First-principles data

InAlWO6 [P321] | r2SCAN+rVV10 | average volume per atom 11 Å³/atom
Ca4SiTe2 [I-42d] | r2SCAN+rVV10 | average volume per atom 29 Å³/atom
LiSiB6 [Cmce] | r2SCAN | bulk modulus B 168 GPa
PdY<sub>2</sub> [Pnma] | r2SCAN | average volume per atom 26 Å³/atom
SnWO4 [P21/c] | HSE06 | computed bandgap energy 3.1 eV; vs observed: SnWO4 (β, cubic, P213): band gap 2.6 eV
Ti<sub>3</sub>Na<sub>2</sub>O<sub>7</sub> [P2<sub>1</sub>/m] | r2SCAN | average volume per atom 12 Å³/atom; vs observed: volume 12.16 Å³/atom (diffraction)
GeIr<sub>2</sub>O<sub>6</sub> [Cmmm] | r2SCAN | formation enthalpy -1.2 eV atom⁻¹
TiSc<sub>3</sub>C<sub>2</sub> [P-4m2] | r2SCAN | modulus of rigidity 62 GPa | Young's modulus of elasticity 154 GPa
TiMnO<sub>3</sub>-II | HSE06 | formation enthalpy -2.7 eV atom⁻¹; vs observed: TiMnO3 (hexagonal, R-3): formation enthalpy -1359 kJ/mol, or -2.817 eV/atom (298 K)
YScAl [P63/mmc] | r2SCAN (remark: the magnetic order is undecided) | largest atomic magnetic moment 0.19 Bohr magnetons | magnetisation μ<sub>0M</sub> 0.10 T | magnitude of the spin polarisation of the Fermi-level density of states 39 % | ferromagnetic stabilization energy relative to the lowest competing magnetic order 1 meV per magnetic atom
Ta<sub>3</sub>C [P6<sub>3</sub>/mmc], (10-11)-oriented surface | r2SCAN | surface energy 2.6 J m-2
Ti<sub>2</sub>NaN<sub>3</sub> [Cmc2<sub>1</sub>], (110)-oriented surface | r2SCAN | ionization energy 3.8 eV